DFT results

| crystal | symmetry | system | theory | result | measured |
|---|---|---|---|---|---|
| HfTiO4 | I-4m2 | +2% uniaxial strain along [001] | GW (G₀W₀@PBE) | theoretical bandgap energy 4.1 eV | HfTiO4 (orthorhombic, Pbcn): optical gap 3.42 eV (film, as deposited, indirect allowed transition, XPS Hf:Ti 0.48:0.52, optical absorption) |
| titanium tungsten vanadium carbide TiWVC₂ | #160 | +3.6% equibiaxial strain in (0001) | LDA | density of electronic states g(E) within roughly 0.2 eV on either side of the Fermi level 0.424 states/eV per atom | - |
| zinc-blende InAs | F-43m | -1.5% uniaxial strain along [111] | PBEsol | V/N 28 Å³ per atom | unstrained InAs (F-43m): volume 27.79 Å³/atom (diffraction) |
| Au3Cu3Bi2 | Amm2 | - | PET-OMAD-S (machine-learned potential) | V/N 18 Å³ per atom | - |
| Hf₄TiCN₄ | #160 | -4.5% equibiaxial strain in (10-10) | SevenNet-0 (machine-learned potential) | strain energy 61.50 meV/atom; ⟨σ∥⟩ (tension positive) -20.66 GPa | - |
| WMoRu₆ intermetallic | #187 | in the unit cell of WMoCo₆ | PBE | density of electronic states g(E) within roughly 0.2 eV on either side of the Fermi level 0.775 states/eV per atom | - |
| vanadium cobalt germanide VCo₂Ge | #225 | - | LDA | density of electronic states g(E) within roughly 0.2 eV on either side of the Fermi level 1.334 states/eV per atom; mean magnitude of the group velocity on the Fermi surface 1.555 10⁵ m/s; spin polarization ratio near the Fermi energy -2.57 %; maximum site-projected spin moment 0.831 Bohr magnetons | - |
| Ga₂AlBN₄ | #6 | - | MS2 | electron effective mass m* 0.33 m_0 | - |